Na2ZnGe2Se6 (space group I4/mcm, no. 140); revTPSS; lattice constant a: 7.815 Å; lattice constant c: 18.781 Å; vs experiment: a = 7.757, c = 18.734 Å (293 K, diffraction)
Cs2PdSe8 (space group I41/acd); HSEsol; lattice constant a: 14.932 Å; lattice constant c: 12.938 Å
manganese niobate (space group Pbcn, no. 60); HSEsol; lattice constant a: 14.335 Å; lattice constant b: 5.718 Å; lattice constant c: 5.029 Å; vs experiment: a = 14.424, b = 5.761, c = 5.084 Å (diffraction, on the paper's own axes)
SnP2S6 (space group R3, no. 146); vdW-DF2; lattice constant a: 6.254 Å; lattice constant c: 20.222 Å; vs experiment: a = 5.999, c = 19.424 Å (layered rhombohedral R3, hexagonal setting)
Y-124 (Y-124); r2SCAN+rVV10; lattice constant a: 3.849 Å; lattice constant b: 26.899 Å; lattice constant c: 3.840 Å; vs experiment: a = 3.869, b = 27.201, c = 3.839 Å (diffraction, on the paper's own axes)
D022 VNi3 (space group I4/mmm); RPBE; lattice constant a: 3.560 Å; lattice constant c: 7.272 Å; vs experiment: a = 3.54, c = 7.22 Å (D0_22)
Ba4Au3Ge20 (space group Pm-3n); BEEF-vdW; lattice constant a: 11.058 Å; vs experiment: a = 10.799 Å (diffraction)
alpha-magnesium bismuthide (space group P-3m1, no. 164); r2SCANh; lattice constant a: 4.657 Å; lattice constant c: 7.386 Å; vs experiment: a = 4.68 Å (α hP5)
L21 Ru2TiSn; rVV10; lattice constant a: 6.336 Å
SrAuSi3 (space group I4mm, no. 107); r2SCANh; lattice constant a: 4.404 Å; lattice constant c: 9.964 Å; vs experiment: a = 4.409, c = 9.947 Å
CaAl2Si2O7(OH)2·H2O (space group Cmcm, no. 63); DFT-PBEsol; lattice constant a: 5.824 Å; lattice constant b: 8.826 Å; lattice constant c: 13.116 Å; vs experiment: a = 5.85, b = 8.79, c = 13.122 Å (orthorhombic room-temperature phase (Cmcm), 300 K, X-ray diffraction, on the paper's own axes)
La10OSe14 (space group I4_1/acd, no. 142); PBE0; lattice constant a: 15.950 Å; lattice constant c: 21.088 Å; vs experiment: a = 15.888, c = 21.014 Å (153 K, diffraction)